| formula | symmetry | theory | bulk modulus [GPa] | experiment |
|---|---|---|---|---|
| orthorhombic InAs | Pbam | DFT-r2SCAN | 54 | InAs (F-43m): bulk modulus = 57.9 GPa (from measured elastic constants) |
| cubic Ni3Zn2B | P4132 | DFT-r2SCAN | 196 | - |
| orthorhombic Sc2HfN3 | Immm | DFT-r2SCAN | 236 | - |
| monoclinic Y3Hf5N9 | Cm | DFT-r2SCAN | 198 | - |
| tetragonal Y4PbSb3 | I4/mmm | r2SCAN+rVV10 | 64 | - |
| cubic TaNi12Si3 | Im-3m | DFT-r2SCAN | 239 | - |
| TlSe-type TlInTe2 | - | DFT-r2SCAN | 23 | bulk modulus = 19.4 GPa (tetragonal TlSe-type (B37), powder, high-pressure synchrotron XRD) |
| tetragonal AgAlI4 | P-42c | r2SCAN+rVV10 | 13 | - |
| Zn3Si2P2Se4 | I-42d | DFT-r2SCAN | 61 | - |
| trigonal NaGdMg2Mo6O16 | P3m1 | r2SCAN+U | 166 | - |
| wurtzite BP | - | r2SCAN+rVV10 | 172 | BP (zinc blende, F-43m): bulk modulus = 173 GPa (elastic measurements) |
| hexagonal W5Re2C7 | P-6m2 | DFT-r2SCAN | 412 | - |